anisotropic Eliashberg theory in r2SCAN gives AlTc2Si2 (No. 139) an anisotropic Migdal–Eliashberg critical temperature T_c calculated with r²SCAN of 7.7 K.

anisotropic Eliashberg theory in r2SCAN gives CuPtSb (No. 216) an anisotropic Migdal–Eliashberg critical temperature T_c calculated with r²SCAN of 3.3 K.

anisotropic Eliashberg theory in r2SCAN gives Ag3Pt (No. 221) an anisotropic Migdal–Eliashberg critical temperature T_c calculated with r²SCAN of 0.0 K.

anisotropic Eliashberg theory in r2SCAN predicts that Li3MgB4 (P-6m2) has an anisotropic Migdal–Eliashberg critical temperature T_c calculated with r²SCAN of 41.2 K.

anisotropic Eliashberg theory in r2SCAN predicts that TlLi5B4 (No. 25) has an anisotropic Migdal–Eliashberg critical temperature T_c calculated with r²SCAN of 33.5 K.

anisotropic Eliashberg theory in r2SCAN predicts that SnNb6Sb (No. 200) has an anisotropic Migdal–Eliashberg critical temperature T_c calculated with r²SCAN of 19.7 K.

anisotropic Eliashberg theory in r2SCAN predicts that rock-salt tin monophosphide (No. 225) has an anisotropic Migdal–Eliashberg critical temperature T_c calculated with r²SCAN of 2.6 K. When SnP (Fm-3m) is measured, the superconducting temperature is 2.8 K.

anisotropic Eliashberg theory in r2SCAN gives AgLiB2 (No. 160) an anisotropic Migdal–Eliashberg critical temperature T_c calculated with r²SCAN of 47.0 K.

anisotropic Eliashberg theory in r2SCAN gives ScYB4 (No. 191) an anisotropic Migdal–Eliashberg critical temperature T_c calculated with r²SCAN of 0.6 K.

anisotropic Eliashberg theory in r2SCAN predicts that Cu3BeP2 (P-4m2) has an anisotropic Migdal–Eliashberg critical temperature T_c calculated with r²SCAN of 0.4 K.

anisotropic Eliashberg theory in r2SCAN predicts that Rh3Be2 (I4/mmm) has an anisotropic Migdal–Eliashberg critical temperature T_c calculated with r²SCAN of 2.5 K.

anisotropic Eliashberg theory in r2SCAN predicts that SnNb12Ge3 (No. 202) has an anisotropic Migdal–Eliashberg critical temperature T_c calculated with r²SCAN of 24.7 K.

anisotropic Eliashberg theory in r2SCAN gives Ac2RuZn (Amm2) an anisotropic Migdal–Eliashberg critical temperature T_c calculated with r²SCAN of 3.6 K.

anisotropic Eliashberg theory in r2SCAN predicts that YZrNbH3 (P4/nmm) has an anisotropic Migdal–Eliashberg critical temperature T_c calculated with r²SCAN of 4.2 K.

anisotropic Eliashberg theory in r2SCAN gives Rh3YB2 (No. 191) an anisotropic Migdal–Eliashberg critical temperature T_c calculated with r²SCAN of 5.6 K.

anisotropic Eliashberg theory in r2SCAN predicts that W2KO6 (No. 225) has an anisotropic Migdal–Eliashberg critical temperature T_c calculated with r²SCAN of 0.0 K.

anisotropic Eliashberg theory in r2SCAN gives Li3MgSn4 (P4/mmm) an anisotropic Migdal–Eliashberg critical temperature T_c calculated with r²SCAN of 1.3 K.

anisotropic Eliashberg theory in r2SCAN gives 1H-AlCaSi an anisotropic Migdal–Eliashberg critical temperature T_c calculated with r²SCAN of 5.7 K. As measured, AlCaSi (P-6m2) has a superconducting temperature of 6.5 K (by susceptibility, resistivity and heat capacity, on a single crystal).

anisotropic Eliashberg theory in r2SCAN predicts that Sc3Zr2S4 (P-3m1) has an anisotropic Migdal–Eliashberg critical temperature T_c calculated with r²SCAN of 5.4 K.

anisotropic Eliashberg theory in r2SCAN predicts that Ti5AlC3H (R3m) has an anisotropic Migdal–Eliashberg critical temperature T_c calculated with r²SCAN of 0.2 K.

anisotropic Eliashberg theory in r2SCAN gives Al2LiB4 (No. 71) an anisotropic Migdal–Eliashberg critical temperature T_c calculated with r²SCAN of 0.0 K.

anisotropic Eliashberg theory in r2SCAN predicts that Ga3Pd2Dy (No. 191) has an anisotropic Migdal–Eliashberg critical temperature T_c calculated with r²SCAN of 2.3 K.

anisotropic Eliashberg theory in r2SCAN predicts that YRh2 (Fd-3m) has an anisotropic Migdal–Eliashberg critical temperature T_c calculated with r²SCAN of 0.0 K.

anisotropic Eliashberg theory in r2SCAN gives Rh2Ru2ScY (No. 44) an anisotropic Migdal–Eliashberg critical temperature T_c calculated with r²SCAN of 2.8 K.

anisotropic Eliashberg theory in r2SCAN gives Al2ZrB4 (No. 71) an anisotropic Migdal–Eliashberg critical temperature T_c calculated with r²SCAN of 6.8 K.

anisotropic Eliashberg theory in r2SCAN gives PdIn2Te3 (R-3m) an anisotropic Migdal–Eliashberg critical temperature T_c calculated with r²SCAN of 4.9 K.

anisotropic Eliashberg theory in r2SCAN gives CaRu2P2 (I4/mmm) an anisotropic Migdal–Eliashberg critical temperature T_c calculated with r²SCAN of 0.0 K.

anisotropic Eliashberg theory in r2SCAN gives TbSc4S5 (R-3m) an anisotropic Migdal–Eliashberg critical temperature T_c calculated with r²SCAN of 8.1 K.

anisotropic Eliashberg theory in r2SCAN predicts that BaPdSn3 (I4mm) has an anisotropic Migdal–Eliashberg critical temperature T_c calculated with r²SCAN of 0.0 K.

anisotropic Eliashberg theory in r2SCAN predicts that Ra3Au2 (P4/mbm) has an anisotropic Migdal–Eliashberg critical temperature T_c calculated with r²SCAN of 0.0 K.

anisotropic Eliashberg theory in r2SCAN predicts that SrGeH (No. 63) has an anisotropic Migdal–Eliashberg critical temperature T_c calculated with r²SCAN of 1.7 K.

anisotropic Eliashberg theory in r2SCAN predicts that MoNb2Ge (No. 40) has an anisotropic Migdal–Eliashberg critical temperature T_c calculated with r²SCAN of 1.4 K.